First-principles data

compound, space group, case, method, remark, result, measured
AuCu3-type YIn3, Pm-3m, -, PBE, -, compression modulus 54 GPa, -
CsCl-type cobalt aluminide, -, -, PBE, -, cell volume per atom 11.6 Å³ per atom, -
SbB2As3, P-3m1, -, PBE+D3(BJ), -, cell volume per atom 17.5 Å³ per atom, -
rutile FeF2, P42/mnm, -, CHGNet 0.3.0 (machine-learned potential), -, GH 18.15 GPa; Young's modulus (Voigt–Reuss–Hill average) 49.95 GPa; Poisson's ratio (Hill) 0.376; longitudinal sound speed in the polycrystalline material 4.749 km s⁻¹; shear sound speed (polycrystalline) 2.117 km s⁻¹; Debye temperature from elastic constants 303.8 K, Debye temperature 298 K
TlGaTi2S6, Pmm2, -, PBE0, -, calculated band gap 1.71 eV, -
NiAs-type nickel(II) telluride, P6_3/mmc, ε_biax = +1% in the (0001) plane, PW91, -, cell volume per atom 19.1 Å³ per atom, unstrained NiTe (P63/mmc): volume 18.15 Å³/atom (diffraction)
HfZn2Al, P4/mmm, in the unit cell of HfZn2Ga, PET-OMat-S (machine-learned potential), -, GH 59.14 GPa; Young's modulus (Voigt–Reuss–Hill average) 149.0 GPa; elastic constant C11 164.0 GPa; elastic constant C12 91.44 GPa; elastic constant C13 64.09 GPa; elastic constant C33 166.3 GPa, -
HfSSe, P-3m1, at 8 GPa, LDA, without LO-TO splitting, maximum zone-center phonon frequency (no LO-TO splitting) 353 cm^-1, -
δ-caesium lead iodide, Pnma, -, PBEsol, -, calculated minimum direct energy gap 2.431 eV, -
Al3Ga2P3As2, R3m, -, PBEsol, -, ΔHf -0.45 eV/atom, -
rutile MgF2, P42/mnm, at 5 GPa, PBEsol+D3(BJ), -, cell volume per atom 10.3 Å³ per atom, MgF2 (P42/mnm) at ambient pressure: volume 10.88 Å³/atom (diffraction)
Mn2ZnO3, Immm, -, r²SCAN, -, net magnetic moment μ 0.00 Bohr magnetons per atom, -
iron orthoniobate, Cmmm, ferromagnetic order, PW91, -, net magnetic moment μ 0.81 Bohr magnetons per atom, -
SrCu2As2, P-3m1, "+2.4% biaxial strain in the (0001) plane, other dimensions held", PBEsol, -, density of states within about 0.2 eV of the Fermi energy 0.737 states/eV per atom; energy relative to the unstrained structure 9.955 meV per atom; mean biaxial stress (tension positive) 3.178 GPa, -
Li2Ag, P6/mmm, in the unit cell of Li2Pt, PBEsol, -, "density of states within about 0.2 eV of the Fermi energy 0.330 states/eV per atom; average Fermi velocity 7.506 10⁵ m/s; directionally averaged bare plasma frequency 6.816 eV; unscreened plasma energy in the basal plane 6.883 eV; ħω_p,c 6.679 eV; ρ × λ (directional average) 9.112 10⁻¹⁶ Ω m²", -
Li2TiMoO6, P4/mmm, -, r²SCAN, -, ΔHf -2.41 eV/atom, -
Mo6PtNi, P4/mmm, -, rSCAN, -, calculated band gap 0.00 eV, -
HgAl3, P-6m2, -, LDA, without LO-TO splitting, maximum zone-center phonon frequency (no LO-TO splitting) 314 cm^-1, -
LiHS, Ama2, -, HSE06@PBE, -, calculated minimum direct energy gap 4.587 eV, -
Sc3AlN4, P21/m, "-3.6% biaxial strain in the (001) plane, other dimensions held", r²SCAN, -, mean distance to the closest neighbouring atom 2.117 angstrom; smallest first-neighbour distance of aluminum 2.046 angstrom; distance from Al to its farthest first-shell neighbor 2.116 angstrom, -
Fe2AlO4, R3m, -, PBE+U, -, "calculated gap between occupied and unoccupied bands at the sampled k-points (may overestimate the band gap, reported as 0 below 0.1 eV) 0.20 eV", -
SrHfRu4Si4, C2/m, "(010) biaxial strain, ε∥ = +1.6%, ε⊥ = 0", PET-MAD-S 1.6 (machine-learned potential), -, energy relative to the unstrained structure 8.401 meV per atom; mean biaxial stress (tension positive) 4.969 GPa, -
cubic boron arsenide, -, -, PET-OMat-S (machine-learned potential), -, cell volume per atom 14.0 Å³ per atom, volume 13.63 Å³/atom (diffraction)
Cs2CaH2Cl2, P4/mmm, -, PBE+D4, -, electron effective mass m* 1.21 m_e, -
Ti3SSe5, P3m1, -, optB88-vdW, -, compression modulus 37 GPa, -
VNbCN, P3m1, ε_biax = -1.5% in the (11-20) plane, PBE, -, density of states within about 0.2 eV of the Fermi energy 0.529 states/eV per atom; average Fermi velocity 3.536 10⁵ m/s; energy relative to the unstrained structure 9.383 meV per atom; mean biaxial stress (tension positive) -10.04 GPa, -
GeZr3O8, C222, -, PBE, without LO-TO splitting, maximum zone-center phonon frequency (no LO-TO splitting) 785 cm^-1, -
ZrCo6Ge3Si3, P-6m2, ε_biax = +2.4% in the (0001) plane, r²SCAN, -, energy relative to the unstrained structure 14.68 meV per atom; mean biaxial stress (tension positive) 7.678 GPa, -
rhombohedral sodium niobium oxide, R3c, uniaxial strain ε = +0.75% along [0001], vdW-DF2, -, "energy relative to the unstrained structure 0.321 meV per atom; uniaxial stress (+ tensile, − compressive) 1.023 GPa", -
perovskite potassium nickel trifluoride, -, ε_biax = +1.5% in the (001) plane, r²SCAN, not the ground state, calculated band gap 2.33 eV, "unstrained KNiF3 (cubic perovskite, Pm-3m): band gap 6.2 eV (approximate value)"
NiCuZn4, P6/mmm, -, PBEsol, -, density of states within about 0.2 eV of the Fermi energy 0.288 states/eV per atom, -
Ni3PSn2Cl, R3m, uniaxial strain ε = -2% along [11-20], PBE, -, cell volume per atom 16.8 Å³ per atom, -